{"formula": "BaCoNi3O8", "sg": "R-3m", "xc": "DFT-PBEsol", "frequency of the lowest Γ-point optical mode (negative values denote imaginary frequencies) [cm^-1]": 63.56}
{"formula": "FePt2Ni8", "sg": "C2/m", "xc": "SevenNet-0 (machine-learned potential)", "Hill shear modulus [GPa]": 47.92, "polycrystalline Young's modulus (Hill) [GPa]": 134.4, "νH": 0.403, "polycrystalline P-wave velocity [km s⁻¹]": 5.010, "aggregate shear-wave velocity VS [km s⁻¹]": 2.022, "ΘD (elastic) [K]": 299.5}
{"formula": "ScIn2SiS2", "sg": "C2/c", "xc": "DFT-r2SCAN", "mean atomic volume [Å^3/atom]": 22.0}
{"formula": "Ga4AlSb2As3", "sg": "Imm2", "xc": "PET-MAD-S 1.6 (machine-learned potential)", "incompressibility [GPa]": 58}
{"formula": "TiSTe", "sg": "P3m1", "case": "+2.4% equibiaxial strain in (0001)", "xc": "r2SCAN+D3(BJ)", "mean atomic volume [Å^3/atom]": 24.1}
{"formula": "FrK2Hg3Sb2", "sg": "R-3m", "xc": "DFT-PBEsol", "ΔEf [eV per atom]": -0.17}
{"formula": "monoclinic silver carbonate", "case": "uniaxial strain ε = -1% along [001]", "xc": "DFT-r2SCAN", "remark": "doubtful", "reciprocal of the direction-averaged inverse hole effective mass [m0]": 1.141}
{"formula": "Sc5Bi4Te", "sg": "I4/mmm", "xc": "SevenNet-0 (machine-learned potential)", "ΔEf [eV per atom]": -0.82}
{"formula": "Ag4C4N4Te3S", "sg": "Pm", "case": "+4.5% biaxial strain in the (001) plane", "xc": "DFT-PBEsol", "mean atomic volume [Å^3/atom]": 26.6}
{"formula": "Sb4Al3PAs6", "sg": "R3m", "xc": "DFT-r2SCAN", "ΔEf [eV per atom]": -0.10}
{"formula": "Ti3MoN4", "sg": "R-3m", "case": "+1% biaxial strain in the (0001) plane", "xc": "DFT (LDA)", "near-Fermi-level density of states (DOS, window half-width ≈ 0.2 eV) [states/eV per atom]": 0.483}
{"formula": "SnSi4", "sg": "Imm2", "xc": "vdW-DF-C09", "theoretical Eg (direct) [eV]": 0.409}
{"formula": "K2HfHF5", "sg": "Amm2", "case": "at 16 GPa", "xc": "DFT-HSE06", "unit-cell edge length a [Å]": 3.202, "cell parameter along the b axis [Å]": 10.36, "length of lattice vector c [Å]": 6.111, "volumetric mass density [g/cm³]": 5.779, "avg. NN distance rNN [Å]": 2.135, "minimum first-shell coordination distance d_min of F [Å]": 2.042}
{"formula": "BaLaMn2S5", "sg": "P4/mmm", "case": "external pressure of 8 GPa", "xc": "PBEsol+DMFT", "maximum PM-phase persistent d-shell moment [Bohr magnetons]": 3.467, "largest equal-time local magnetic moment of any d shell [Bohr magnetons]": 3.651}
{"formula": "CsHP2MoO9", "sg": "P2_1/c", "xc": "DFT-HSE06", "ΘD (elastic) [K]": 237.9}
{"formula": "TiSi2 (titanium disilicide)", "sg": "Cmmm", "xc": "DFT-PBEsol", "mean atomic volume [Å^3/atom]": 14.3, "measured": "TiSi2 (Fddd): volume = 14.14 Å³/atom (diffraction)"}
{"formula": "CrFe2Ru", "sg": "P4mm", "xc": "BEEF-vdW", "remark": "not the ground state", "magnetic moment per atom [μB per atom]": 1.20}
{"formula": "Hg2Sn2TeSSe2", "sg": "Cm", "xc": "DFT-HSE06", "theoretical Eg [eV]": 0.00}
{"formula": "SrCuZnGe2", "sg": "I-4m2", "xc": "vdW-DF-C09", "mean atomic volume [Å^3/atom]": 19.0}
{"formula": "Sn7S6Se", "sg": "R-3", "case": "+2.25% biaxial strain in the (11-20) plane", "xc": "PET-MAD-S 1.6 (machine-learned potential)", "strain energy [meV per atom]": 3.880, "average in-plane stress (tensile positive) [GPa]": 0.972}
{"formula": "Hf2S (dihafnium sulfide)", "sg": "P6_3/mmc", "case": "uniaxial strain ε = -2.4% along [1-100]", "xc": "DFT-PBEsol", "strain energy [meV per atom]": 5.843, "uniaxial stress σ (positive in tension) [GPa]": -3.885}
{"formula": "β-O", "sg": "R-3m", "xc": "r2SCAN+D3(BJ)", "remark": "doubtful", "mean atomic volume [Å^3/atom]": 18.2}
{"formula": "InGaAl2BP5", "sg": "Cm", "xc": "PET-OMAD-S (machine-learned potential)", "ΔEf [eV per atom]": -0.31}
{"formula": "GeIBr2", "sg": "C2/m", "case": "external pressure of 1 GPa", "xc": "rev-vdW-DF2", "mean atomic volume [Å^3/atom]": 34.4}